Calculated properties

* RuNi₂Al₃ in #123: HSE06 V/N 12.3 Å³ per atom
* Cu₂NiSn in #123: MACE-MPA-0 (machine-learned potential) V/N 13.9 Å³ per atom; vs experiment: Cu2NiSn (Fm-3m): volume = 13.26 Å³/atom (diffraction)
* NaSbSe₃ in #12: GGA-PBEsol hole effective mass (harmonic mean over directions) 0.201 m_e
* In₂AlAs₂Bi in #44, on the lattice of In2AlAs2Sb: r²SCAN mean NN distance 2.598 Å, mean bond length between the Bi site and its 4 nearest neighbours 2.755 Å
* chalcopyrite MgSnP₂: GGA-PBEsol (remark: without LO-TO splitting) highest phonon wavenumber at q = 0 (without LO–TO splitting) 359 cm-1
* LiNbPtZn in #216: LC-ωPBE calculated VBM–CBM gap 5.26 eV
* zinc blende ZnO, -1.6% uniaxial strain along [110]: Tersoff (force field) V/N 11.7 Å³ per atom; vs experiment: unstrained ZnO (P63mc): volume = 11.90 Å³/atom (293 K, diffraction)
* TeSe2 in C2/m: vdW-DF2 calculated VBM–CBM gap 0.00 eV